First-principles data

crystal & symmetry & case & theory & remark & result & observed \\
\hline
cobalt monosilicide & Pnma & - & SevenNet-0 (machine-learned potential) & without LO-TO splitting & highest phonon wavenumber at q = 0 (without LO–TO splitting) 399 cm^-1 & CoSi (B20 cubic, P213): highest zone-centre phonon = 423.4 cm⁻¹ (single crystal, 40 K, inelastic neutron scattering) \\
Ba2Nb2O7 & C2/m & under an applied pressure of 4 GPa & DFT-r2SCAN & - & V/N 16.8 Å³/atom & - \\
CrCu5 & P4/mmm & on the lattice of CrNi5 & DFT-PBEsol & - & lowest optical phonon frequency at Γ (imaginary shown as negative) 114.2 cm^-1 & - \\
LuNi2P2 & P-3m1 & - & DFT-PBEsol & - & mean density of states in a window of roughly ±0.2 eV centred on E_F 0.741 states/eV per atom; intraband plasma frequency ω_p (isotropic average) 4.906 eV; ω_p (basal plane) 4.994 eV; ħω_p,c 4.726 eV; direction-averaged resistivity scaling figure of merit (ρ_0λ) 10.24 10⁻¹⁶ Ω m²; product of resistivity and electron mean free path in the ab plane 9.731 10⁻¹⁶ Ω m² & - \\